Calculated properties

Q: What does PBEsol give for CaAl2Se2S2 (P-4)?
A: The mean atomic volume is 23.8 Å³ per atom.

Q: What does r2SCAN+D4 give for triclinic C$_{38}$H$_{52}$N$_2$Se$_2$ (P$\bar{1}$)?
A: The conduction-band effective mass is 1.86 m0.

Q: What does HISS give for BaCuCrAs2 (I-4m2) (all spins aligned parallel)?
A: The electronic DOS in a window of about ±0.4 eV centered on the Fermi energy is 0.258 states/eV per atom, the spin polarization near E$_F$ is 98.05 % and the maximum atom-resolved spin moment is 3.511 μ_B.

In the lab, unstrained PdCu3 (Pm-3m) shows a volume of 12.56 Å³/atom (diffraction).
Task: estimate the MEAM (force field) result for L12 PdCu3 (Pm-3m) (-3% uniaxial strain along [111]).
Answer: mean atomic volume 11.9 Å³ per atom